Calculated properties

| Formula | Space group | System | Method | Remark | Result | experimental value |
|---|---|---|---|---|---|---|
| alpha-SnS | - | biaxially strained by -1.6% in the (001) plane | r²SCAN | - | directional harmonic mean hole mass ⟨1/m<sub>h</sub>*⟩⁻¹ 0.683 m₀; strain-induced change in total energy 1.598 meV/atom; average of the two in-plane principal stresses (tension taken as positive) -0.621 GPa | unstrained SnS (orthorhombic, Pnma): hole mass 0.95 m_e (density-of-states) |
| Ca<sub>2</sub>Pt<sub>4</sub>AgSb<sub>3</sub> | No. 115 | - | HSE | doubtful: it includes the strain energy of another functional's geometry | ΔH<sub>f</sub> -0.77 eV atom⁻¹ | - |
| BaAg<sub>2</sub>SnSe<sub>4</sub> | No. 3 | - | r²SCAN | doubtful: the cells may differ in a second way, such as a distortion that only some of them made, so their differences needn't come from the stated change | relative energy vs. I-42m ordering 103.7 meV/atom | - |
| Fe<sub>3</sub>Sn<sub>2</sub> | No. 166 | uniaxial [0001] strain of +1% | r²SCAN | - | net magnetization 1.39 μB/atom | Fe3Sn2 (R-3m): net moment 1.26 μB/atom (roughly, at 5 K, by magnetometry, on a single crystal) |
| Sr<sub>2</sub>LiAuP<sub>2</sub> | No. 25 | - | GGA-PBEsol | - | ΔH<sub>f</sub> -0.93 eV atom⁻¹ | - |
| WTiMo₂Te₈ | Imm2 | ε_[010] = +2.4%, uniaxial | DFT-LDA | - | mean density of states in a window of roughly ±0.4 eV centred on E<sub>F</sub> 0.496 states/eV per atom | - |
| EuPtGe<sub>3</sub> | No. 107 | cell parameters taken from EuCoGe<sub>3</sub> | rSCAN | - | calculated band gap 0.00 eV | - |
| RuCuAl | No. 74 | uniaxial [001] strain of +1% | GGA-PBEsol | - | net magnetization 0.16 μB/atom | - |
| SrNi<sub>2</sub>Ga<sub>2</sub> | No. 70 | - | MACE-MPA-0 (machine-learned potential) | - | bulk modulus B<sub>0</sub> 59 GPa | - |
| NbPt<sub>6</sub>Sn | No. 123 | - | MACE-MPA-0 (machine-learned potential) | - | V/N 16.4 Å3/atom | - |
| Pb3SSe2 | C2/m | C2/m order | r²SCAN | - | ΔH<sub>f</sub> -0.68 eV atom⁻¹ | - |
| rutile SnO<sub>2</sub> | - | uniaxial [110] strain of -0.8% | rigid-ion Morse (force field) | - | V/N 11.9 Å3/atom | unstrained SnO2 (P42/mnm): volume 11.91 Å³/atom (diffraction) |
| Y5NiSe4 | I4/m | - | MACE-MPA-0 (machine-learned potential) | - | C<sub>44</sub> 28.64 GPa; polycrystalline Poisson's ratio ν (Hill average) 0.254; longitudinal acoustic velocity (polycrystalline average) 4.518 km/s; transverse sound velocity v<sub>t</sub> of the polycrystalline aggregate 2.594 km/s; Debye temperature (elastic) 296.4 K | - |
| W<sub>3</sub>Ir | No. 223 | - | LAK | - | mean density of states in a window of roughly ±0.2 eV centred on E<sub>F</sub> 0.858 states/eV per atom | - |
| Ta11W | Cmmm | +1.5% biaxial strain in the (001) plane | GGA-PBEsol | - | mean density of states in a window of roughly ±0.4 eV centred on E<sub>F</sub> 1.222 states/eV per atom; strain-induced change in total energy 6.752 meV/atom; average of the two in-plane principal stresses (tension taken as positive) 3.847 GPa | - |
| InScZnO4 | R3m | - | MACE-MPA-0+D3(BJ) (machine-learned potential) | - | bulk modulus B<sub>0</sub> 139 GPa | - |
| CaGa4O7 | C2/c | +3% shear strain between [100] and [010] | HSE | doubtful: the cell may not be fully relaxed | calculated band gap 4.44 eV | - |
| CrIr<sub>2</sub>Te<sub>4</sub> | No. 12 | - | GGA-PBEsol | - | net magnetization 0.55 μB/atom | - |
| Co<sub>2</sub>Pd<sub>2</sub>Ni<sub>3</sub> | No. 8 | - | r²SCAN | - | lattice parameter a 8.098 angstrom; lattice parameter b 3.663 angstrom; cell length c 5.727 angstrom; mass density 10.01 g/cm³; mean nearest-neighbour distance 2.513 angstrom; β angle of the conventional unit cell 98.38 deg | - |
| Co<sub>2</sub>Cu<sub>4</sub>Al | No. 12 | - | PBEsol+DMFT | - | calculated band gap 0.00 eV | - |
| scheelite-type BaMoO<sub>4</sub> | No. 88 | - | evGW0@r2SCAN | - | calculated band gap 6.96 eV | optical gap 4.47 eV (scheelite, powder, ball-milled 30 min at 850 rpm, crystallite size 27 nm, UV-Vis absorption) |
| Ba<sub>2</sub>RuFeSe<sub>6</sub> | No. 225 | - | GGA-PBEsol | - | calculated band gap 0.00 eV | - |
| K2PdTe2 | Cmc21 | - | revTPSS | doubtful: it includes the strain energy of another functional's geometry | ΔH<sub>f</sub> -0.78 eV atom⁻¹ | - |
| AgBC<sub>4</sub>PN<sub>3</sub> | No. 160 | uniaxial [11-20] strain of +2.4% | r²SCAN | - | calculated band gap 3.98 eV | - |